DFT results

## tetragonal Li2BrI (No. 122)
SevenNet-l3i5 (machine-learned potential) results
volume: 29.7 Å³/atom

## α-RuP4
PBEsol results
volume: 15.2 Å³/atom
experiment: RuP4 (P-1): volume = 15.44 Å³/atom (diffraction)

## orthorhombic NiPtPd4Tl2 (No. 65)
PBEsol results
volume: 15.8 Å³/atom

## Ca8Mg5Zn (Cmmm)
PBEsol results
volume: 31.1 Å³/atom

## BaRh2In5 (Immm)
PET-OMAD-S (machine-learned potential) results
volume: 23.5 Å³/atom

## rock-salt ZrN (No. 225)
r2SCAN+D3(BJ)-ATM results
volume: 12.0 Å³/atom
experiment: volume = 11.99 Å³/atom (diffraction)

## tetragonal Sc3CoCu2 (No. 123)
r2SCAN results
volume: 16.5 Å³/atom

## hexagonal LaRhGa (No. 189)
r2SCAN results
volume: 20.8 Å³/atom

## La2RuRh3Si2P2 (C2)
r2SCAN results
volume: 17.1 Å³/atom

## hexagonal Ti6AlCdP (No. 190)
PET-OMat-S (machine-learned potential) results
volume: 17.0 Å³/atom

## rhombohedral CsRhSe2 (No. 166)
PBEsol results
volume: 24.5 Å³/atom

## rhombohedral MgAgCl3 (No. 148)
PET-MAD-S 1.6 (machine-learned potential) results
volume: 22.3 Å³/atom